Calculated properties

r2SCAN run on Hf2ZrTa3N6 [P3m1], neutral Hf-on-Ta antisite (site 1 of 3), 48-atom cell finished: average outward displacement of the defect's nearest neighbors = 0.035 Å, maximum atomic displacement in the host lattice = 0.036 Å
PBEsol run on PtPdGeSi [Pmc21], (010) surface, 18.3 Å film finished: vacuum work function = 4.30 eV
PBE run on LiPd2Sb [Fm-3m, cubic], (110) surface plane, slab thickness = 11.3 Å finished: calculated band gap = 0.00 eV
PBEsol run on tetragonal zirconium trialuminide finished: ΔHf = -0.51 eV/atom; vs experiment: formation enthalpy = -196 kJ/mol (Knudsen effusion)
PBE+D3(BJ) run on HfZrBr6Cl2 [P1] finished: cell volume per atom = 31.2 Å3/atom
PET-MAD-S 1.6 (machine-learned potential) run on Hf2Zr2C3N [R-3m], (11-20) surface, 6.5 Å film finished: surface formation energy = 3.37 J m-2
PET-MAD-S 1.6 (machine-learned potential) run on Au2CuSn3 [P-3m1, trigonal] finished: lowest ω_opt(Γ) (< 0 if imaginary) = 27.29 cm^-1
Stillinger-Weber (force field) run on Cd6Zn3HgSe2Te8 [C2, monoclinic] finished: compression modulus = 48 GPa
PBE run on Ca3SSe2 [P-6m2, hexagonal], (11-20) surface plane, slab thickness = 8.2 Å finished: VBM depth below vacuum = 4.87 eV
PBE+D3(BJ) run on AuBiAsCl [R3m, rhombohedral] finished: D(E) averaged from about 0.2 eV below to about 0.2 eV above EF = 0.647 states/eV per atom, Fermi velocity averaged over the Fermi surface = 4.501 10⁵ m/s
r2SCAN run on NbVO5 [Cm, monoclinic], (010) surface plane, slab thickness = 5.5 Å finished: calculated Eg^dir = 2.261 eV
PBE run on FeNi2 [I4/mmm, tetragonal], (110) surface plane, slab thickness = 5.3 Å finished: net spin moment = 1.39 μ_B/atom
MACE-MPA-0 (machine-learned potential) run on rock-salt tin arsenide [Fm-3m, cubic] finished: ΔHf = -0.07 eV/atom
PBEsol run on BaCu2Se2 [I4/mmm, tetragonal], neutral native Se interstitial (Se_i), periodic cell with 25 atoms finished: maximum atomic displacement in the host lattice = 1.578 Å
PBE run on GeCr2SiSe6, Ga dopant on a Si site (Ga_Si) in a sheet, substituted fraction x = 1/4 finished: lattice constant a = 6.353 Å, vertical distance between the top and bottom atoms = 3.265 Å, average of the 4 shortest interatomic distances from the doping site = 2.417 Å, ΔA_atom/A_atom = 1.035 %
PBEsol run on Si2CN4 [Aea2, orthorhombic], (100) surface plane, slab thickness = 13.8 Å finished: conduction band minimum below the vacuum level = 2.92 eV
SevenNet-0 (machine-learned potential) run on cadmium sulfide [P63mc, hexagonal], I dopant on a S site (I_S) (site 2 of 4), substituted fraction x = 1/24 finished: substitution energy E_sub = 0.13 eV
PBEsol run on CsInO2 [P63/mmc, hexagonal], (11-20) surface plane, slab thickness = 3.4 Å finished: mean nearest-neighbour (NN) spacing = 2.257 Å, film thickness measured between the outermost atomic centers = 2.851 Å, smallest interatomic separation = 2.066 Å
PBEsol run on zinc-blende gallium nitride [F-43m, cubic], Sn dopant on a Ga site (Sn_Ga), substituted fraction x = 1/16 (remark: doubtful) finished: substitution energy E_sub = 2.77 eV
PBE run on potassium tetrachloroaurate [P21/c, monoclinic], Pt dopant on an Au site (Pt_Au) (site 2 of 2), substituted fraction x = 1/4 finished: total spin moment per cell = 1.006 μB, max. atomic spin moment ms = 0.479 μB
r2SCAN run on Ga2AlAsSb2 [C2, monoclinic], Si dopant on a Sb site (Si_Sb) (next to 4 Ga), substituted fraction x = 1/10 finished: lattice constant a = 5.959 Å, unit-cell edge length b = 17.82 Å, c-axis lattice parameter = 4.206 Å, average of the 4 shortest interatomic distances from the doping site = 2.403 Å, change in average atomic volume = -1.878 %
r2SCAN run on pyrite palladium diselenide finished: D(E) averaged from about 0.4 eV below to about 0.4 eV above EF = 0.541 states/eV per atom
PBE+D3(BJ) run on ZrPtSe2Te2 [Pm, monoclinic], two-dimensional structure, 1 layer thick (remark: doubtful) finished: VBM depth below vacuum = 4.76 eV
PW91 run on Pt2Si3 [P63/mmc, hexagonal], (0001) surface plane, slab thickness = 6.0 Å finished: vacuum work function = 4.23 eV